First-principles data

| Crystal | Symmetry | Functional | Result | experiment |
|---|---|---|---|---|
| KFeCl₄ | Pnna, no. 52 | r2SCAN+U+rVV10 | theoretical least direct gap 2.88 eV | - |
| Ba₂Mn(AsO₄)₂ | P2₁/c, no. 14 | r2SCAN+U | theoretical least direct gap 3.07 eV | - |
| CaNpO₂(SeO₃)₂ | P-1, no. 2 | HSE06 | theoretical least direct gap 3.14 eV | - |
| Cs₃NaTh₂Se₆ | C2/m, no. 12 | r2SCAN+rVV10 | theoretical least direct gap 2.84 eV; theoretical band gap with spin-orbit coupling 2.72 eV | - |
| ZnCrP₂O₇ | P-1, no. 2 | HSE06 | theoretical least direct gap 3.70 eV | - |
| GaAlO₃ | Pna2₁, no. 33 | HSE06 | theoretical least direct gap 5.29 eV; theoretical band gap with spin-orbit coupling 5.29 eV | GaAlO3 (alloy, R-3c): band gap = 6.45 eV (film, XPS energy-loss onset) |
| Ba(SH)I | P63mc | r2SCAN+rVV10 | theoretical least direct gap 4.19 eV; theoretical band gap with spin-orbit coupling 3.93 eV | - |
| CdSO₃ | R-3, no. 148 | HSE06 | theoretical least direct gap 4.87 eV; theoretical band gap with spin-orbit coupling 4.70 eV | - |
| Tl₂MgMnBr₆ | P2₁/c, no. 14 | r2SCAN+U+rVV10 | theoretical least direct gap 3.90 eV; theoretical band gap with spin-orbit coupling 3.59 eV | - |
| Mn₂PtSe₆ | C2/m, no. 12 | HSE06 | theoretical least direct gap 0.32 eV | - |
| Ag3BiF6 | P21/c | r²SCAN | theoretical least direct gap 2.91 eV; theoretical band gap with spin-orbit coupling 2.49 eV | - |
| Cd₃BeS₄ | I-42m, no. 121 | GW (G₀W₀@r2SCAN) | theoretical least direct gap 3.05 eV; quasiparticle weight at valence top 0.78; quasiparticle weight at conduction bottom 0.81; theoretical band gap with spin-orbit coupling 3.03 eV; theoretical least direct gap with spin-orbit coupling 3.03 eV | - |
| CsPb₂MoF₈ | P-1, no. 2 | HSE06 | theoretical least direct gap 3.33 eV | - |
| Ca₂Mg₂PuN₄ | C2/m, no. 12 | HSE06 | theoretical least direct gap 1.61 eV | - |
| KFeAs2O7 | P-1 | r2SCAN+U | theoretical least direct gap 3.04 eV | - |
| CdZnTeSe | R3m, no. 160 | HSE06 | theoretical least direct gap 0.81 eV; theoretical band gap with spin-orbit coupling 0.50 eV; theoretical least direct gap with spin-orbit coupling 0.50 eV | - |